Measurements on unstrained NiF2 (P42/mnm) find a band gap of 9.0 eV. Measurements on unstrained NiF2 (rutile with small orthorhombic distortion below TN, P42/mnm) find an ordered moment of 1.96 μB (single crystal, for Ni, 10 K, high-energy nonresonant magnetic x-ray diffraction). Within B3LYP, rutile NiF2 (P42/mnm) (+2.4% biaxial strain in the (001) plane) is found to have a theoretical smallest direct gap of 5.541 eV and a largest spin moment on one atom of 1.757 μB.

When In0.5Ga0.5Sb (alloy, F-43m) is measured, the band gap is 0.34 eV. ordered In0.5Ga0.5Sb (P3m1, No. 156) was studied in r²SCAN0 (remark: doubtful: the run may have ended in a false, metastable or unconverged electronic or spin state), where its theoretical smallest direct gap equals 0.344 eV.

As1 In6 O8 P1 (P23, No. 195) was studied in HSE06@PBE, where its theoretical smallest direct gap equals 0.616 eV.

Measurements on In0.6Al0.4N (alloy, P63mc) find an optical gap of 2.3 eV (film, 298 K, apparent gap, high residual carrier concentration, optical transmittance). ordered In0.6Al0.4N (R3m, No. 160) (same cell size and shape as In3Ga2N5) was studied in PBE, where its theoretical smallest direct gap equals 0.311 eV.

H1 Li1 O1 (R3m, No. 160) (ε_[0001] = -4.5%, uniaxial) was studied in HSE03, where its theoretical smallest direct gap equals 6.530 eV.

Within HSE06@PBE, Li1 Na1 P2 Se4 (Cm, No. 8) is found to have a theoretical smallest direct gap of 0.455 eV.

Ge1 S1 Se1 (P1, No. 1) was studied in HSE06@PBE, where its theoretical smallest direct gap equals 2.852 eV.

SnSiO4 (P-421m) (on the lattice of SnGeO4) was studied in HSE06@PBE, where its theoretical smallest direct gap equals 2.576 eV.

Within HSE06, C5 Si3 Ti2 (P3m1, No. 156) (under 20 GPa) is found to have a theoretical smallest direct gap of 1.976 eV.

Mo1 O5 Sn1 (I4mm, No. 107) (under 1.5 GPa) was studied in HSE06@PBE, where its theoretical smallest direct gap equals 3.679 eV.

Within r²SCAN, Ca1 O6 Sn1 Sr1 Zr1 (F-43m, No. 216) is found to have a theoretical smallest direct gap of 4.744 eV.

Within HSE06@PBE, Cl2 Cs1 In1 (Cmcm, No. 63) is found to have a theoretical smallest direct gap of 2.683 eV.

RuFeS4 (P2/m) (+1% biaxial strain in the (010) plane) was studied in PBEsol, where its theoretical smallest direct gap equals 0.949 eV.

Al3 Ga3 In2 N8 (Pm, No. 6) (strained +1.12% in shear between [001] and [010]) was studied in HSE06@PBE, where its theoretical smallest direct gap equals 2.101 eV.

Within HSE06@PBE, ordered Hf0.5Zr0.5Se2 (P-3m1, No. 164) is found to have a theoretical smallest direct gap of 2.104 eV.

Within PBE0, Ca3 P2 (P-3m1, No. 164) (ε_[11-20] = +2%, uniaxial) is found to have a theoretical smallest direct gap of 2.814 eV.

When ZnSe (P63mc) is measured, the band gap is 2.8 eV (wurtzite, 0 K, direct). Within PBE+D3(BJ), wurtzite ZnSe (P63mc) is found to have a theoretical smallest direct gap of 1.371 eV.

Within vdW-DF-C09, La2 Lu1 O6 Sc1 (Pm, No. 6) is found to have a theoretical smallest direct gap of 3.648 eV.

In1 N3 Sc2 (P-3m1, No. 164) was studied in GW (G₀W₀@PBE), where its theoretical smallest direct gap equals 3.131 eV.

ordered Mg0.5Zn0.5S (Cm, No. 8) (biaxially strained by +2.4% in the (001) plane, cell otherwise fixed) was studied in r²SCAN, where its theoretical smallest direct gap equals 3.132 eV.

When Al2O3 (sapphire, R-3c) is measured, the band gap is 9.0 eV (300 K). Within HSE06@PBE, Al2O3 (R3m) is found to have a theoretical smallest direct gap of 5.999 eV.

ZnAl2O4 spinel was studied in HSE06, where its theoretical smallest direct gap equals 5.937 eV.

Cd1 Hg1 Se1 Te1 (I-4m2, No. 119) was studied in B3LYP (remark: doubtful: the run may have ended in a false, metastable or unconverged electronic or spin state), where its theoretical smallest direct gap equals 0.377 eV.

Within PBE+D3(BJ), α-CsPbI3 (Pm-3m, No. 221) (under 4 GPa) is found to have a theoretical smallest direct gap of 0.389 eV.